3R beta-CuCNS: calculated and measured properties

Lattice constant a
- calculated, HSE06 hybrid DFT: 3.891 Å
- expt.: 3.857 Å (3-layer polytype, powder X-ray diffraction)
- expt.: 3.856 Å (β, 3R, single crystal, X-ray diffraction)

Band gap
- calculated, HSE06 hybrid DFT: 3.53 eV
- calculated, r2SCAN meta-GGA: 2.38 eV
- calculated, revTPSS: 2.35 eV
- calculated, mBEEF: 2.60 eV
- calculated, HISS+SOC: 4.03 eV
- calculated, RS-DDH: 4.11 eV
- calculated, HSE03: 3.31 eV
- calculated, M11-L: 2.00 eV
- calculated, DSH: 4.69 eV
- calculated, LAK: 2.45 eV
- calculated, GGA-PBEsol: 2.08 eV
- calculated, DFT-LDA: 1.97 eV
- calculated, GW (G0W0@PBEsol): 3.11 eV
- calculated, WC: 2.11 eV
- expt.: 3.6 eV (beta, hexagonal (rhombohedral), powder, UV-visible absorption)

Lattice constant c
- calculated, HSE06 hybrid DFT: 16.42 Å
- expt.: 16.453 Å (β, 3R, single crystal, X-ray diffraction)
- expt.: 16.449 Å (3-layer polytype, powder X-ray diffraction)

Highest zone-center phonon (calculated without LO-TO splitting)
- calculated, r2SCAN meta-GGA: 2230 cm⁻¹
- calculated, GGA-PBEsol: 2191 cm⁻¹
- expt.: 2173 cm⁻¹ (3-layer polytype, powder, Raman)